Simulation summary

formula & symmetry & case & theory & remark & result & expt. \\
\hline
ordered W$_{0.75}$Mo$_{0.25}$Si$_{2}$ & Cmmm & (010) surface, 3.9 Å film & DFT-PBEsol & - & E$_{surf}$ 2.7 J m-2 & - \\
PtCuAl4 & I422 & (100) surface, 6.1 Å film & DFT-PBE & - & E$_{surf}$ 1.3 J m-2 & - \\
RuRh$_{5}$ & C2/m & (100) surface, 11.3 Å film & DFT-PBEsol & - & mean NN distance 2.617 Å; film thickness t from the outermost nuclear positions 9.264 Å; minimum nearest-neighbour distance 2.595 Å & - \\
In$_{2}$Ga$_{2}$Se$_{3}$Te & P3m1 & Si substituting for Ga ($\mathrm{Si_{Ga}}$) (next to 1 In and 3 Se), 1 in 8 & r2SCAN+D3(BJ) & doubtful & net μ$_{spin}$ per cell 0.333 Bohr magnetons; maximum atom-resolved spin moment 0.039 Bohr magnetons & - \\
alpha-gallium oxide & R-3c & (0001) surface, 11.2 Å film & SevenNet-l3i5 (machine-learned potential) & - & E$_{surf}$ 0.9 J m-2 & - \\
AlAsN$_{2}$O & Cc & (010) surface, 11.6 Å film & HSE06@PBE & - & ionization energy 7.3 eV & - \\
ordered Si$_{0.5}$Ge$_{0.25}$Sn$_{0.25}$ & R3m & As substituting for Sn ($\mathrm{As_{Sn}}$), 1 in 7 & DFT-PBEsol & - & unit-cell parameter a 4.043 Å; lattice constant c 19.96 Å; ⟨d$_{NN}$⟩ (dopant site, 4-fold coordination) 2.457 Å; relative change in mean atomic volume -1.751 % & - \\
CsRbPtCl$_{6}$ & F-43m & - & DFT-PBE & - & electron band mass 0.94 m0 & - \\
IrRh$_{2}$Al$_{3}$ & C2/m & (001) surface, 6.3 Å film & DFT-PBEsol & - & mean NN distance 2.543 Å; film thickness t from the outermost nuclear positions 4.327 Å; minimum nearest-neighbour distance 2.507 Å & - \\
ordered InAs$_{0.25}$P$_{0.75}$ & P-43m & - & PET-MAD-S 1.6 (machine-learned potential) & - & ω$_{max}$(Γ) of the simulation cell 304.8 1/cm; enthalpy of mixing ΔH$_{mix}$ from the F-43m end members InP and InAs 2.507 meV per atom & - \\
Li$_{4}$PH & I4$_{1}$/a & (001) surface, 12.1 Å film & MS2 & doubtful: it includes the strain energy of another functional's geometry & E$_{surf}$ 0.7 J m-2 & - \\
ordered Ta$_{0.5}$Nb$_{0.5}$B & Amm2 & (010) surface, 6.5 Å film & DFT (LDA) & - & work function Φ 4.4 eV & - \\
Ti$_{3}$Ta$_{3}$Ru$_{4}$Cu$_{2}$ & P-3m1 & Sc substituting for Ti ($\mathrm{Sc_{Ti}}$) (14-fold site), 16.7% Sc & r2SCAN+D3(BJ) & - & density of electronic states g(E) within roughly 0.4 eV on either side of the Fermi level 0.482 states/eV per atom & - \\
ordered TaAs$_{0.5}$P$_{0.5}$ & Imm2 & - & DFT (LDA) & - & ΔH$_{f}$ -0.8 eV atom⁻¹ & - \\
ordered Sn$_{0.5}$Ge$_{0.5}$ & Imm2 & P substituting for Ge ($\mathrm{P_{Ge}}$) (site 3 of 5), 1 in 15 & DFT (LDA) & - & density of electronic states g(E) within roughly 0.4 eV on either side of the Fermi level 0.137 states/eV per atom & - \\
ordered Mg$_{2}$Si$_{0.25}$Ge$_{0.75}$ & Pm-3m & - & PBE0 & doubtful: it includes the strain energy of another functional's geometry & enthalpy of mixing ΔH$_{mix}$ from the Fm-3m end members Mg$_{2}$Ge and Mg$_{2}$Si 0.004 meV per atom & - \\
Cr3P & I-4 & - & PW91 & doubtful & density of electronic states g(E) within roughly 0.4 eV on either side of the Fermi level 1.025 states/eV per atom & - \\
tetragonal FeTe & P4/nmm & sheet, 4 layers & rev-vdW-DF2 & - & work function Φ 4.5 eV & FeTe (P4/nmm): work function 4.43 eV (film, 10 layers, (001) face, UPS) \\
AlBNP & R3m & neutral vacancy on the N sublattice ($\mathrm{V_{N}}$), 28-atom cell, from the pure elements & PET-OMat-S+D3(BJ) (machine-learned potential) & - & E$_{f}$ 4.7 eV & - \\
chalcopyrite zinc germanium arsenide & I-42d & neutral vacancy on the Zn sublattice ($\mathrm{V_{Zn}}$), 32-atom cell & DFT-PBEsol & - & average outward displacement of the defect's nearest neighbors -0.295 Å; maximum change in position of a host atom 0.304 Å & - \\
InGaAl2As2Sb2 & No. 42 & - & PET-OMAD-S (machine-learned potential) & - & compression modulus 54 GPa & - \\
PbSbO$_{2}$Br & I4mm & (100) surface, 7.9 Å film & HSE06@PBE & - & computed electronic band gap 2.9 eV & bulk PbSbO2Br (alloy, I4/mmm): band gap 2.67 eV (UV/Vis diffuse reflectance) \\
α-quartz SiO2 & P3221 & (0001) surface, 9.1 Å film & DFT-PBEsol & - & ionization energy 8.4 eV & SiO2 (amorphous): ionisation energy 9.4 eV \\
PtPdSi & C2/m & (010) surface, 7.9 Å film & DFT-PBE & - & density of electronic states g(E) within roughly 0.2 eV on either side of the Fermi level 0.544 states/eV per atom & - \\